First-principles data

Calculations on AlGaMg2S5 (space group C2/m, #12) with r2SCAN+D3(BJ) yield an average volume per atom of 20 Å3/atom.
Calculations on Hf3PtRh4 (space group P4/mmm, #123) with PBEsol yield an average volume per atom of 16 Å3/atom.
With PBEsol, we obtain for Ba3CaMg4Bi8 (space group I4mm) an average volume per atom of 32 Å3/atom.
With PET-OMat-S (machine-learned potential), we obtain for Fe2Se2Tl (space group I4/mmm, #139) an average volume per atom of 21 Å3/atom.
Calculations on coesite (silica) (space group C2/c, #15) with PBEsol yield an average volume per atom of 12 Å3/atom. Experiment gives SiO2 (C2/c) a volume of 11.38 Å³/atom (diffraction).
With LDA, we obtain for Zr3InC (space group C2/m) an average volume per atom of 18 Å3/atom.
Calculations on VMoP2 (space group P-3m1) with r²SCAN yield an average volume per atom of 14 Å3/atom.
Calculations on KCuO2 (space group Cmcm) with PET-MAD-S 1.6 (machine-learned potential) yield an average volume per atom of 17 Å3/atom. Experimentally, KCuO2 (Cmcm) has a volume of 17.33 Å³/atom (diffraction).